When the vanadium zinc carbide V$_{6}$Zn$_{2}$C in I4/mmm, tetragonal is calculated with PBEsol, the density of states within about 0.2 eV of the Fermi level is 0.709 states/eV per atom, the shear modulus (Hill average) is 82.75 GPa, the Young's modulus (Hill average) is 217.6 GPa, the Poisson's ratio (Hill average) is 0.315, the longitudinal speed of sound in a polycrystal is 6.775 km/s and the transverse speed of sound in a polycrystal is 3.521 km/s. We ran AM05 on CuInSn intermetallic in P6$_{3}$mc, hexagonal and found that its volume is 21.1 Å³/atom. We ran MACE-MPA-0 (machine-learned potential) on TaPt$_{2}$Cu intermetallic in Pmmm, orthorhombic and found that its formation energy is -0.52 eV/atom. When BaSrPdAg intermetallic in Amm2, orthorhombic ((001)-plane biaxial strain: +1%) is calculated with vdW-DF-cx, the volume is 30.3 Å³/atom. When SrTiIrGa in F-43m is calculated with PBEsol, the elastic constant C44 is 8.09 GPa, the Poisson's ratio (Hill average) is 0.438, the longitudinal speed of sound in a polycrystal is 3.840 km/s, the transverse speed of sound in a polycrystal is 1.277 km/s and the elastic Debye temperature is 166.3 K. We ran PBEsol on BaLaTe2 in R-3m (+2% biaxial strain in the (0001) plane, other dimensions held) and found that its calculated band gap is 0.00 eV. We ran r²SCAN on Cu$_{2}$CaGeTe$_{4}$ in I$\bar{4}$2m, tetragonal and found that its density is 5.129 g/cm³, its mean distance to the nearest neighbour is 2.672 Å, its lattice constant a is 6.519 Å, its lattice constant c is 11.43 Å and its mean distance from the Ca site to its 4 nearest neighbours is 3.056 Å. When GaAl$_{2}$B$_{2}$Sb$_{5}$ in R3m, rhombohedral is calculated with AM05, the calculated band gap is 0.00 eV. When ZrAgCd$_{2}$ intermetallic in P4/mmm, tetragonal (with the lattice vectors of ZrAgIn$_{2}$) is calculated with LAK, the density of states within about 0.2 eV of the Fermi level is 0.961 states/eV per atom and the mean Fermi velocity is 3.558 10⁵ m/s. When Li$_{2}$Bi$_{2}$O$_{2}$SSe in P4mm, tetragonal is calculated with r²SCAN, the electron effective mass is 0.28 m_e. We ran PET-OMat-S+D3(BJ) (machine-learned potential) on TeSe2 in C2 (-3% uniaxial strain along [010], other dimensions held) (remark: doubtful: it relaxed to a cell whose proportions differ from the given one's by over 8%) and found that its energy relative to the unstrained cell is 4.046 meV/atom and its uniaxial stress, positive in tension is -1.576 GPa. We ran PBEsol+DMFT on Zr2Co2FeNi in C2/m and found that its largest lasting moment of a d shell in the paramagnet is 1.250 μB, its largest instantaneous moment of a d shell is 2.111 μB and its mass enhancement of the quasiparticles is 2.031. We ran PBEsol on the calcium magnesium bismuth hydride CaMgBiH in P4/nmm, tetragonal and found that its bulk modulus is 40 GPa. When BaSbAuTe$_{3}$ in P2$_{1}$/m, monoclinic is calculated with HSE06, the calculated band gap is 0.86 eV. We ran HSE06+D3(BJ) on the europium silver arsenide Eu$_{4}$AgAs in Cmmm, orthorhombic and found that its lowest optical phonon at the zone centre (negative if imaginary) is 54.65 cm⁻¹. When high-pressure clinoenstatite (MgSiO3) in C2/c (-2.25% biaxial strain in the (001) plane, other dimensions held) is calculated with rigid-ion Morse (force field), the lowest optical phonon at the zone centre (negative if imaginary) is 97.90 cm⁻¹. When In$_{4}$GaAsP$_{4}$ in R3m, rhombohedral is calculated with BEEF-vdW, the calculated band gap is 0.17 eV. When the hafnium titanium arsenide Hf$_{2}$Ti$_{2}$As in P$\bar{3}$m1, trigonal is calculated with MACE-MPA-0 (machine-learned potential), the lowest optical phonon at the zone centre (negative if imaginary) is 63.41 cm⁻¹. When the palladium germanide Pd$_{4}$Ge in Cmmm, orthorhombic is calculated with TM, the formation energy is -0.32 eV/atom. We ran r²SCAN on the titanium germanide TiGe in Cmcm, orthorhombic and found that its lowest optical phonon at the zone centre (negative if imaginary) is 112.6 cm⁻¹. When HfTiVInC in Pmmm, orthorhombic is calculated with r²SCAN (remark: doubtful: the cell and its end members may not have kept one structure), the energy of mixing from HfTi2InC and HfV2InC in the P4/mmm structure is -22.68 meV/atom. As measured, unstrained S (Fddd) has a highest zone-centre phonon of 477 cm⁻¹ (the highest of the modes with A_g symmetry, below 20 K, by vibrational spectroscopy). When S in P3$_{2}$21, trigonal (+1.5% uniaxial deformation along [0001]) is calculated with HSE06+D3 (remark: without LO-TO splitting), the highest zone-center phonon is 520 cm-1. We ran HSE06 on Au$_{3}$Cu intermetallic in I4/mmm, tetragonal ((100)-plane biaxial strain: +2.4%) and found that its density of states within about 0.2 eV of the Fermi level is 0.210 states/eV per atom, its mean Fermi velocity is 14.29 10⁵ m/s, its energy relative to the unstrained cell is 2.740 meV/atom and its mean in-plane stress, positive in tension is 1.095 GPa. We ran r²SCAN+SOC on ZnSnBi2 in I-42d and found that its calculated band gap is 0.00 eV.